First-principles data

BP (P63/mmc), sheet, 2 layers by HSEsol → calculated band gap 0.8 eV [expt.: bulk BP (F-43m): band gap 2.1 eV]
4H-GaSe, two-dimensional (2D) nanosheet, number of layers: 2 by PBE0@PBE → calculated band gap 3.0 eV [expt.: GaSe (P63mc): band gap 3.5 eV (film, 1 layer, 77 K, scanning tunnelling spectroscopy)]
Cs2PbCdBr3Cl3 (Pmmm, No. 47) by DFT-PBE → calculated band gap 1.0 eV
SrCaAu4O8 (I-4, No. 82) by DFT-PBEsol → calculated band gap 1.7 eV
BaSrZr2O6 (P4/mmm, No. 123) by PBE0+D3(BJ) → calculated band gap 5.5 eV
(11-20) GaBN2 surface (P3m1, No. 156), film 8.6 angstroms in thickness by DFT-PBEsol → calculated band gap 2.1 eV
(11-20) MgCdZn2S4 surface (P3m1, No. 156), film 5.9 angstroms in thickness by HSE06@PBE → calculated band gap 3.6 eV
Y2O3 (R-3c), (0001) surface, 5.1 Å film by hybrid DFT (HSE06) → calculated band gap 3.1 eV [expt.: bulk Y2O3 (cubic, Ia-3): band gap 5.6 eV]
(001) HfVO4 surface (P2_1/c, No. 14), film 5.1 angstroms in thickness by DFT-PBEsol → calculated band gap 0.3 eV
N-phase NaNbO3 by PBE0@PBE → calculated band gap 5.5 eV [expt.: NaNbO3 (Pbcm): band gap 3.48 eV]
(11-20) ferroelectric LiNbO3 surface, film 7.6 angstroms in thickness by DFT-PBEsol → calculated band gap 2.6 eV [expt.: bulk LiNbO3 (R3c): optical gap 3.85 eV (optical absorption)]
B3 BeS by GW (G₀W₀@PBE) → calculated band gap 4.4 eV [expt.: band gap 5.5 eV]
TaMoSe4 (Pmmn), sheet, 1 layer by DFT (LDA) → calculated band gap 0.0 eV
CrVO4-type InVO4 by LDA+U → calculated band gap 3.1 eV
Bi2Sb2S3TeSe2 (Cm, No. 8) by DFT (LDA) → calculated band gap 0.3 eV
PtPBr (P3m1, No. 156), two-dimensional (2D) nanosheet, number of layers: 3 by rSCAN → calculated band gap 0.7 eV
CoPtAgAl (F-43m, No. 216) by DFT (r2SCAN) → calculated band gap 0.0 eV
(010) CoNiGeSi surface (Pmc2_1, No. 26), film 5.8 angstroms in thickness by DFT-PBEsol → calculated band gap 0.0 eV
TiSiC2 (P3m1, No. 156) by hybrid DFT (HSE06) → calculated band gap 1.7 eV
(11-20) Sn2AsI surface (R-3m, No. 166), film 4.2 angstroms in thickness by DFT-PBE → calculated band gap 0.8 eV
CdI2-type FeI2 by rev-vdW-DF2 (remark: not the ground state) → calculated band gap 0.0 eV
(11-20) ordered ZnS0.75Te0.25 surface (P3m1, No. 156), film 5.9 angstroms in thickness by DFT (r2SCAN) → calculated band gap 2.6 eV
Mo4GaS8 (F-43m, No. 216) by DFT (r2SCAN) → calculated band gap 0.0 eV
(11-20) HfTiC surface (R3m, No. 160), film 7.9 angstroms in thickness by vdW-DF-C09 → calculated band gap 0.0 eV